DFT results

compound & space group & case & functional & remark & result & measured \\
\hline
SnTe2 & C2/m & Bi substituting for Te, 1 in 16 & SevenNet-0 (machine-learned potential) & doubtful: it includes the strain energy of another functional's geometry & substitutional energy -0.03 eV & - \\
gamma-GaSe & R3m & Ti substituting for Se (site 1 of 2), 1 in 14 & HSE & - & theoretical widest DOS gap near the Fermi level E$_{F}$ 1.302 eV; theoretical HOMO-LUMO energy gap ΔE$_{HL}$ 1.302 eV & undoped GaSe (R3m): band gap 2.0 eV \\
Heusler FeCo$_{2}$Ga & - & Sb atom occupying a Co lattice site, 1/16 substitution & r²SCAN & - & mean density of states in a window of roughly ±0.4 eV centred on E$_{F}$ 0.369 states/eV per atom; spin polarization near E$_{F}$ -12.13 %; total spin magnetic moment of the cell 42.85 μB; maximum local spin moment 3.054 μB & - \\
V$_{4}$AuAlC$_{2}$ & P$\bar{6}$m2 & (11$\bar{2}$0) face, t$_{film}$ = 7.2 Å & r²SCAN & - & surface energy 2.81 J/m² & - \\
ordered PtS$_{0.25}$Se$_{1.75}$ & P3m1 & neutral H interstitial, 36-atom supercell, referenced to the pure elements & HSE06+D3(BJ) & doubtful: it includes the strain energy of another functional's geometry & defect formation energy 0.74 eV & - \\
Ba$_{6}$Ru$_{2}$N$_{6}$O & R$\bar{3}$ & - & r²SCAN & - & formation enthalpy -0.94 eV atom⁻¹ & - \\
gamma-H4NBr & P4/nmm & - & LDA & - & m$_{e}$* 0.31 mₑ & - \\
Nb6SnS8 & P-3 & P substituting for S (6-fold site), 1 in 16 & GGA-PBEsol & - & mean density of states in a window of roughly ±0.4 eV centred on E$_{F}$ 0.393 states/eV per atom & - \\
ordered MnSi$_{0.25}$Ge$_{0.75}$ & R3 & - & PET-OMat-S (machine-learned potential) & - & formation energy referenced to the P213 phases of MnSi and MnGe 29.12 meV per atom & - \\
MgCd3Zn2Te3Se3 & Cm & - & HSE & - & mean atomic volume 29.6 Å3/atom & - \\
Pd$_{4}$CuAl$_{3}$ & P4/mmm & - & SCAN+rVV10 & doubtful: it includes the strain energy of another functional's geometry & formation enthalpy -0.87 eV atom⁻¹ & - \\
Al$_{2}$S$_{3}$ (aluminum sulfide) & R$\bar{3}$ & Si atom occupying an Al lattice site (site 2 of 3), 1/16 substitution & HSE & - & substitutional energy 3.01 eV & - \\
ZrHf$_{2}$S & Cmcm & - & r²SCAN & - & mean atomic volume 19.0 Å3/atom & - \\
GaAl$_{6}$P$_{2}$As$_{5}$ & Imm2 & neutral Al vacancy (site 1 of 6), 28-atom supercell, referenced to the pure elements & HSE & doubtful: it includes the strain energy of another functional's geometry & defect formation energy 4.02 eV & - \\
Ru$_{3}$Pt$_{5}$Al$_{8}$ & Pm$\bar{3}$m & - & r²SCAN & doubtful & mean density of states in a window of roughly ±0.4 eV centred on E$_{F}$ 0.413 states/eV per atom & - \\
Sc$_{5}$Sb$_{4}$Se & Immm & neutral antisite Se on the Sb sublattice (site 2 of 2), 30-atom supercell, referenced to the pure elements & LDA & doubtful: it includes the strain energy of another functional's geometry & defect formation energy -1.08 eV & - \\
In$_{2}$Si$_{2}$O$_{7}$ (indium disilicate) & C2/m & Ga atom occupying a Si lattice site, 1/8 substitution & DD-RSH-CAM & - & theoretical HOMO-LUMO energy gap ΔE$_{HL}$ 3.764 eV; total spin magnetic moment of the cell 1 μB; maximum local spin moment 0.536 μB & - \\
InSn$_{2}$Te$_{3}$ & P$\bar{3}$m1 & - & r²SCAN+SOC & doubtful: it includes the strain energy of another functional's geometry & formation enthalpy -0.28 eV atom⁻¹ & - \\
LaLu2NiAl3Ge2 & Amm2 & - & PBEsol+DMFT & - & maximum dynamically screened moment of a d shell in the paramagnetic state 0.067 μB; largest instantaneous d-shell magnetic moment 1.007 μB; mass enhancement m*/m 1.061 & - \\
TiTa3Co8 & P-4m2 & - & PBEsol+DMFT & - & maximum dynamically screened moment of a d shell in the paramagnetic state 0.284 μB; largest instantaneous d-shell magnetic moment 1.620 μB & - \\
SbP$_{5}$ & P2$_{1}$/m & (001) face, t$_{film}$ = 16.3 Å & r²SCAN & - & mean nearest-neighbour (NN) spacing 2.264 Å; height difference between the highest and lowest nuclei in the film 16.33 Å; minimum interatomic distance 2.186 Å & - \\
Ga$_{2}$O$_{3}$ (gallium oxide) & R3m & Si atom occupying a Ga lattice site (5-fold site), 1/14 substitution & LDA & doubtful: it includes the strain energy of another functional's geometry & substitutional energy -1.28 eV & - \\
AgAl6 & R-3m & - & HSE & - & mean density of states in a window of roughly ±0.4 eV centred on E$_{F}$ 0.292 states/eV per atom & - \\
Sn$_{5}$Te$_{6}$ & C2/m & - & r²SCAN & - & minimum interatomic distance 3.053 Å & - \\